Simulation summary

GGA-PBEsol gives CoAgCu2Al6 in P3m1 (applied [1-100]–[11-20] shear of +4.5%) a mean nearest-neighbour distance of 2.413 angstrom, a shortest bond length from Al to its first coordination sphere of 2.348 angstrom and a longest center-to-vertex distance in the Al coordination polyhedron of 3.123 angstrom. SevenNet-l3i5 (machine-learned potential) gives In3AlGaN2P3 in Cm (remark: without LO-TO splitting) a top zone-centre optical mode of 559 cm^-1. GFN1-xTB (tight binding) gives rock-salt TiN (under biaxial strain of -1.5% in the (001) plane) an atomic volume of 9.0 Å³ per atom. Experimentally, unstrained TiN (Fm-3m) has a volume of 9.51 Å³/atom (diffraction). PET-OMat-S (machine-learned potential) gives Hf3Si3N8 in R-3m a heat of formation of -1.08 eV per atom.